* AsCaPd in P-6m2, no. 187: AM05 heat of formation -0.95 eV per atom
* Se3Te3TiZr2 in P3m1, no. 156: DFT (r2SCAN) optical reflectivity at a wavelength of 589 nm 35.06 %, index of refraction n for 589 nm light 3.109, extinction coefficient k at 589 nm 1.505, index of refraction n for 193 nm light 1.603, extinction coefficient k at 193 nm 1.569
* SbSeTl in Cm, no. 8: rev-vdW-DF2 volume per atom 32.2 Å^3/atom
* MnIrO4 in P2/m: r2SCAN+rVV10 (remark: doubtful) lattice parameter along the a axis 4.634 Å, b lattice parameter 2.996 Å, unit-cell parameter c 5.146 Å, density 7.773 g/cm³, average distance from each atom to its closest neighbor 1.932 Å, lattice angle β of the conventional cell 111.5 °
* HgLa2NiO6 in R-3, no. 148: hybrid DFT (HSE06) calculated energy gap 1.75 eV
* C12H14Cl4N4O2Pt in P-1, no. 2, pressure: 6 GPa: rVV10 volume per atom 9.1 Å^3/atom; vs measured: C12H14Cl4N4O2Pt (P-1) at ambient pressure: volume 11.39 Å³/atom (173 K, diffraction)
* Ba3MgRh2O8 in P-3m1: DFT (r2SCAN) volume per atom 15.4 Å^3/atom
* LaMn2SiN in Cmcm, +1.5% uniaxial strain along [100]: hybrid DFT (HSE06) (remark: doubtful: the k-points may have missed a band edge, or a crossing of bands) calculated energy gap 0.21 eV
* Ga3GdPd2 in P6/mmm, no. 191, constrained to the GdPd2Al3 lattice: hybrid DFT (HSE06) calculated energy gap 0.00 eV
* PtSn4 in Ccce, no. 68: DFT (r2SCAN) volume per atom 23.9 Å^3/atom; vs measured: volume 23.39 Å³/atom (diffraction)
* Br6TiTl in R-3, no. 148: hybrid DFT (HSE06) calculated energy gap 0.00 eV
* AsClTe in P3m1, no. 156: PBEsol+D3 elastic tensor component C33 52.95 GPa, elastic tensor component C44 27.16 GPa, Voigt-Reuss-Hill Poisson ratio ν_VRH 0.261
* CuMo in Pnma, no. 62: vdW-DF3-opt1 electronic density of states near the Fermi level (within about 0.4 eV) 0.683 states/eV per atom, E − E(Pmma) 11.16 meV/atom
* CaOF in C2/m: LAK (remark: doubtful) directionally averaged hole effective mass (harmonic mean) 7.974 m0
* CoRuTa2 in P4/mmm, no. 123, pressure: 4 GPa: DFT-PBEsol volume per atom 14.5 Å^3/atom
* Ag3AuLa4 in P4/mmm, no. 123, pressure: 2 GPa: DFT (r2SCAN) volumetric strain -3.143 %
* MnNi4Pd2Pt in P4/mmm, no. 123: DFT (LDA) (remark: without LO-TO splitting) highest optical phonon frequency at Γ 276 cm⁻¹
* Ni2Cu5 in R-3m: PBEsol+DMFT maximum PM-phase persistent d-shell moment 0.268 μ_B, largest equal-time local magnetic moment of any d shell 1.016 μ_B, quasiparticle mass enhancement 1.846
* MoNbSe6W in Cm, no. 8: hybrid DFT (HSE06) (remark: doubtful: it includes the strain energy of another functional's geometry) heat of formation -0.77 eV per atom
* Sr4CaO5 in I4/m: MACE-MPA-0 (machine-learned potential) elastic tensor component C44 56.62 GPa, Voigt-Reuss-Hill Poisson ratio ν_VRH 0.226, polycrystalline longitudinal elastic wave velocity v_l 5.994 km s⁻¹, transverse elastic wave velocity in the polycrystal 3.565 km s⁻¹, Debye temperature from elastic constants 458.1 K
* PbRb2Sb2 in Ibam, no. 72: DFT (r2SCAN) heat of formation -0.39 eV per atom
* Ga2Ge2S5 in P-3m1, no. 164: hybrid DFT (HSE06) calculated energy gap 0.00 eV
* Au2CuPd3Sn8 in Pm, no. 6: PET-OMat-S (machine-learned potential) bulk modulus B 76 GPa
* C10H7N3 in P-1, -1.2% biaxial strain in the (010) plane: HSE12s calculated energy gap 3.04 eV
* PdGeS4 in P2/m, on the lattice of PdGeSe4: HSE06+D3(BJ) calculated E_g (direct) 1.567 eV
* rock-salt titanium(IV) carbide, under uniaxial strain of +1% in the [110] direction, other dimensions fixed: hybrid DFT (HSE06) electronic density of states near the Fermi level (within about 0.2 eV) 0.093 states/eV per atom
* RhCu4Al5 in C2/m: DFT-PBEsol bulk modulus B 136 GPa
* CN3NbTi3 in Amm2, no. 38: WC electronic density of states near the Fermi level (within about 0.2 eV) 0.353 states/eV per atom
* cobalt monoboride in Pnma, no. 62, under biaxial strain of +1.5% in the (100) plane: DFT (r2SCAN) lattice parameter along the a axis 5.040 Å, b lattice parameter 3.090 Å, unit-cell parameter c 3.944 Å, density 7.542 g/cm³, average distance from each atom to its closest neighbor 1.960 Å, minimum first-shell distance around B 1.862 Å; vs measured: CoB (Pnma): a = 5.243, b = 3.037, c = 3.948 Å (diffraction, on the paper's own axes); unstrained CoB (orthorhombic, Pnma): density 7.32 g/cm³
* ordered Pb2ZnS1.5Se1.5 in C2/m, no. 12: DFT (r2SCAN) heat of formation -0.60 eV per atom
* TaNbSe5 in Pm: MACE-MPA-0 (machine-learned potential) volume per atom 28.3 Å^3/atom
* CaIn2SiO6 in Cc, at 8 GPa: HSE12 calculated E_g (direct) 4.486 eV